Calculated properties

NiAs-type TiAs (P63/mmc) by LDA → volume 16.6 Å^3/atom
CdSeO3 (Pnma) by PBE → volume 12.4 Å^3/atom; vs lab value: volume = 13.43 Å³/atom (298 K, diffraction)
GeSi2N4 (P21/m), -3% biaxial strain in the (001) plane by PET-OMAD-S (machine-learned potential) → volume 10.7 Å^3/atom
BaSrZrTiO6 (Pmm2) by PBEsol → volume 13.4 Å^3/atom
chalcopyrite MgSiN2, uniaxial [001] strain of -0.8% by PBEsol → volume 10.6 Å^3/atom
LiMnPO4 (I-4) by PBEsol → volume 12.4 Å^3/atom; vs lab value: LiMnPO4 (Pnma): volume = 10.81 Å³/atom (diffraction)
cotunnite-type SrH2 (Pnma) by SevenNet-0 (machine-learned potential) → volume 14.9 Å^3/atom; vs lab value: volume = 14.93 Å³/atom (293 K, diffraction)
Cs2Cd2Br3Cl3 (R-3m) by LDA → volume 28.9 Å^3/atom
CdIn2Te4 (Fmm2) by PET-MAD-S 1.6 (machine-learned potential) → volume 36.0 Å^3/atom; vs lab value: CdIn2Te4 (I-4): volume = 34.10 Å³/atom (diffraction)
hexagonal-diamond Ge by PBEsol → volume 23.0 Å^3/atom; vs lab value: Ge (Fd-3m): volume = 22.63 Å³/atom (298 K, diffraction)
cubic GaAs, uniaxial [110] strain of +1% by PBE+D3(BJ) → volume 23.0 Å^3/atom; vs lab value: unstrained GaAs (F-43m): volume = 22.59 Å³/atom (diffraction)
GeSiCSn (Pmm2) by PET-OMat-S (machine-learned potential) → volume 18.8 Å^3/atom
NbWAl10 (P312), (0001) plane strained biaxially by +1% by PBE → volume 16.2 Å^3/atom
GaAlNP (Pmm2) by PBE → volume 15.5 Å^3/atom
MoW2O9 (Cmmm) by r²SCAN → volume 14.9 Å^3/atom
SiGe3C4 (P-43m) by MACE-MPA-0 (machine-learned potential) → volume 11.9 Å^3/atom
Sc3In2N5 (C2/m), uniaxial [001] strain of -1.5% by PET-OMat-S+D3(BJ) (machine-learned potential) → volume 11.7 Å^3/atom
Sn2Si3Ge5 (I-4m2), -2.4% biaxial strain in the (001) plane by GFN1-xTB (tight binding) → volume 24.3 Å^3/atom
YHfNO2 (Pmma) by r²SCAN → volume 13.5 Å^3/atom
SnGeSi2O8 (Immm), uniaxial [100] strain of -1% by LAK → volume 9.3 Å^3/atom
HfTa5N6 (P-6m2) by r²SCAN → volume 10.8 Å^3/atom
Ba3NAs (Pm-3m) by PET-OMat-S (machine-learned potential) → volume 33.0 Å^3/atom
In4AlBAs6 (P3m1) by PET-OMAD-S (machine-learned potential) → volume 24.9 Å^3/atom
Fe2Co3Pt (Cmmm), uniaxial [001] strain of -2% by MACE-MPA-0 (machine-learned potential) → volume 12.4 Å^3/atom